Calculated properties

Formula & Symmetry & Method & Incompressibility [GPa] & experiment \\
\hline
RhPtSb2 & P-3m1 & r2SCAN & 148 & - \\
K3RhCl6 & P2_1/c & r²SCAN+rVV10 & 24 & - \\
Sr3InP3 & Cmce & r²SCAN+rVV10 & 50 & - \\
TaWB2 & Pmc21 & r2SCAN & 329 & Ta0.5W0.5B (alloy, Cmcm): bulk modulus = 337 GPa (radial X-ray diffraction in a diamond-anvil cell) \\
MgCoRh2 & P4/mmm & r2SCAN & 159 & - \\
Li2B6O9F2 & Cc & r2SCAN & 40 & - \\
Cs2SrP2O6 & R-3m & r2SCAN & 62 & - \\
Mg3ZnGa3 & C2/m & r2SCAN & 59 & - \\